DFT results

hexagonal RhScB in P-62m | DFT (PBE) | magnetic moment: 0.0 μB/atom
Y3MgH4 in P-3m1 | DFT (PBE) | ρ_calc: 3.74 g/cm3 | formation energy with respect to competing phases: 60 meV/atom | energy of cohesion: 3.39 eV per atom | density of states at the Fermi level: 0.30 per eV per atom
tetragonal CeSi in P4/mmm | r2SCAN meta-GGA | ΔEf: -0.5 eV per atom
Mn3RhN in P-4m2 | DFT (PBE) | average volume per atom: 12 Å³ per atom [measured: Mn3RhN (Pm-3m): volume 12.21 Å³/atom (diffraction)]